First-principles data

According to r²SCAN, Ge2SnTiO6 (Fm-3m) has an average volume per atom of 12.2 Å³ per atom.

At the LDA level, IrCo3 (Imm2) shows a formation energy per atom of 0.02 eV/atom.

At the EAM (force field) level, copper (Fm-3m) (-1.5% [001] uniaxial strain) shows an average volume per atom of 11.8 Å³ per atom. Experiment gives unstrained Cu (Fm-3m) a volume of 11.60 Å³/atom (diffraction).

At the r²SCAN level, Pb3BeS4 (P4/mmm) shows a mass per unit volume of 6.352 g/cm³, a nearest-neighbor distance averaged over all atoms of 2.486 Å, a cell parameter a of 4.124 Å, a cell parameter along the c axis of 11.66 Å and a ⟨d_NN⟩ (Be site, 6-fold coordination) of 2.646 Å.

At the r²SCAN+D3(BJ) level, C5H4N2Se2 (P21/m) (ε_biax = +1% in the (010) plane) shows a total energy per atom referenced to zero strain of 0.459 meV atom⁻¹ and an average of the two in-plane principal stresses (tension taken as positive) of 0.583 GPa.

At the PBEsol level, ErScP2O8 (I-4m2) shows an average volume per atom of 11.1 Å³ per atom.

At the PBEsol level, NbW2Al6 (C222) shows an average volume per atom of 15.6 Å³ per atom.

According to PBEsol, Pt6GaSn (Fm-3m) has a mean density of states in a window of roughly ±0.2 eV centred on E_F of 0.496 states/eV per atom.